Simulation summary

Q: What does r²SCAN+rVV10 with HSE06 band edges give for the Cl(O) defect in L-antimony(III) oxyfluoride (remark: further charges may be stable)?
A: The (+/-) thermodynamic transition level above the valence band edge is 2.98 eV and the (+/-) thermodynamic transition level below the conduction band edge is 1.21 eV.

Q: What does r²SCAN+SOC give for Ni2 Pt1 Rh3 (space group C2/m, no. 12)?
A: The orbital magnetic moment of platinum with spins along [−0.17 0 1] is 0.096 Bohr magnetons and the orbital moment μ_L of Pt for b-axis magnetisation is 0.089 Bohr magnetons.

Task: estimate the r2SCAN result for La8AuAl2 (space group C2/m).
Answer: V_zz at the Au nucleus -6.00 ×10²¹ V/m², EFG asymmetry parameter η at the Au site 0.60, modulus of the gold nuclear quadrupole coupling e²Qq/h 79.4 MHz and frequency of the uppermost Au NQR line 42.1 MHz

Q: What does r2SCAN give for Sc2Ni6B (space group Fm-3m) (remark: metallic, and in good metals electrons carry most of the heat)?
A: The Pugh ratio (K/G) is 5.71, the shear wave velocity is 2.09 km s⁻¹, the mean acoustic wave velocity is 2.37 km s⁻¹, the Debye temperature T_D is 310 K and the theoretical minimum κ_L is 1.0 W m-1 K-1.

In the lab, Mn1 Ni3 (L1_2, Pm-3m) shows a magnetic anisotropy constant of 0.03 MJ/m³.
Task: estimate the r²SCAN+SOC result for Mn1 Ni3 (space group P63/mmc, no. 194).
Answer: magnetic anisotropy constant K 0.49 MJ/m³, MAE 0.034 meV per magnetic atom, anisotropy field 0.81 T, magnetic hardness parameter κ 0.52 and theoretical maximum energy product 451 kJ/m³

Task: estimate the r²SCAN+SOC result for Fe1 Pd3 S6 Tl2 (space group P-3m1, no. 164).
Answer: magnetic anisotropy constant K 0.026 MJ/m³ and MAE 0.041 meV per magnetic atom

Q: What does PBE0 give for Fe2 Sn1 V1 (space group Fm-3m, no. 225)?
A: The formation energy is 0.0 eV atom⁻¹.

Task: estimate the r²SCAN+SOC result for Fe3 Mo1 Pt4 (space group Pmma, no. 51).
Answer: magnetic anisotropy constant K 1.24 MJ/m³, MAE 0.29 meV per magnetic atom, anisotropy field 3.2 T, magnetic hardness parameter κ 1.29 and theoretical maximum energy product 187 kJ/m³

Q: What does r²SCAN+SOC give for Ni1 Pt6 V2 (space group Fmmm, no. 69)?
A: The local orbital moment on Ni for spin quantisation along the c axis is -0.007 Bohr magnetons.

Task: estimate the r2SCAN result for Rh2 Ti3 Zr1 (space group P4mm, no. 99).
Answer: number of electrons outside the atoms per formula unit 0.16

Task: estimate the r²SCAN with HSE06 band edges result for substitutional vanadium on the niobium site in Ba2 Nb2 O7 (space group Cmc21, no. 36) (4a site, fractional coordinates 0, 0.34, 0.45, growth limit where the defect forms most readily).
Answer: formation energy at the VBM for charge state +1 -0.09 eV, formation energy at the VBM for charge state 0 0.99 eV, formation energy at the VBM for charge state -1 4.24 eV and formation energy at the VBM for charge state -2 9.23 eV

Q: What does r²SCAN+rVV10 give for Cd (0001)/B-terminated NbB2 (0001)?
A: The min(W_sep, 2γ_metal) is 1.04 J m⁻².

Q: What does r²SCAN+SOC give for BeZnSn2As4 (space group I-42m) (remark: The undoped crystal's own electrons and holes change the coefficient by 10 μV/K or more up to 10¹⁸ per cm³ at 600 K and up to 10¹⁹ at 900 K, and the second set's often at heavier doping and lower temperature too. Those values, of which some even have their sign reversed, hang on the gap, and on giving electrons and holes the same relaxation time. r2SCAN usually makes a gap too narrow. HSE06 gives these bands a gap of 0.73 eV)?
A: The intrinsic Seebeck coefficient at 300 K with DOS scattering is -177 μV K⁻¹.

Q: What does r²SCAN+SOC give for Ca2 Ge4 Mn1 Pt3 (space group P-4m2, no. 115)?
A: The magnetic anisotropy constant K is 0.73 MJ/m³, the MAE is 0.85 meV per magnetic atom, the anisotropy field is 8.5 T, the magnetic hardness parameter κ is 4.45 and the theoretical maximum energy product is 9 kJ/m³.

Task: estimate the r²SCAN+SOC result for Ba2CrHfO6 (space group I4/mmm).
Answer: magnetic anisotropy constant K -0.31 MJ/m³ and MAE -0.26 meV per magnetic atom

Q: What does r²SCAN+SOC give for As2 Cr1 Rh1 (space group Pmc21, no. 26)?
A: The magnetic anisotropy constant K is 0.034 MJ/m³ and the MAE is 0.013 meV per magnetic atom.

Q: What does r²SCAN+SOC give for Fe4Co2SnSi (space group P-4m2)?
A: The local orbital moment on Sn for spin quantisation along the c axis is 0.003 Bohr magnetons, the local orbital moment on Si for spin quantisation along the c axis is -0.003 Bohr magnetons, the local orbital moment on Sn for spin quantisation along the a axis is 0.003 Bohr magnetons and the local orbital moment on Si for spin quantisation along the a axis is -0.003 Bohr magnetons.

Task: estimate the r²SCAN+rVV10 and r²SCAN result for Sr2Bi2Se5 (space group P-3m1).
Answer: hole effective mass including the polaron correction 0.99 m0

When Cu3 Li1 S4 Ti1 (P-43m) is measured, the band gap is 2.23 eV (powder, diffuse reflectance).
Task: estimate the G0W0 and the Bethe-Salpeter equation, for the lowest exciton, which may be dark or indirect result for Cu3 Li1 S4 Ti1 (space group P-43m, no. 215) (using the r²SCAN-relaxed structure) (remark: estimated for the indirect exciton, with the direct one at 2.64 eV).
Answer: computed optical (excitonic) gap 2.26 eV

Task: estimate the r2SCAN result for Ge1 La6 N4 (space group Cmcm, no. 63).
Answer: net magnetic moment μ 0.0 Bohr magnetons per atom

Task: estimate the r²SCAN+rVV10 with HSE06 band edges result for the WS2/BiTeCl vdW heterojunction (remark: unreliable, as it has next to no gap).
Answer: barrier height for electrons going from the bottom layer to the top layer 2.016 eV

Task: estimate the HSE06+SOC result for In1 Pt2 Sb1 Ti2 (space group I-42d, no. 122).
Answer: intrinsic σ/τ along the a axis at 600 K 9.4e-05 ×10¹⁸ per Ω m s, intrinsic σ/τ along the a axis at 900 K 0.0084 ×10¹⁸ per Ω m s, relaxation-time-normalized electrical conductivity of the undoped crystal parallel to the c axis at 600 K 8.8e-05 ×10¹⁸ per Ω m s and relaxation-time-normalized electrical conductivity of the undoped crystal parallel to the c axis at 900 K 0.0071 ×10¹⁸ per Ω m s

Q: What does r²SCAN+SOC give for Cr1 Mg1 Rh2 (space group P4/mmm, no. 123)?
A: The local orbital moment on Cr for spin quantisation along the c axis is 0.002 Bohr magnetons and the local orbital moment on Cr for spin quantisation along the a axis is -0.001 Bohr magnetons.

Q: What does r²SCAN+SOC give for Mn1 Rh1 Ti4 (space group P4/mmm, no. 123)?
A: The local orbital moment on Mn for spin quantisation along the c axis is 0.013 Bohr magnetons and the local orbital moment on Mn for spin quantisation along the a axis is 0.012 Bohr magnetons.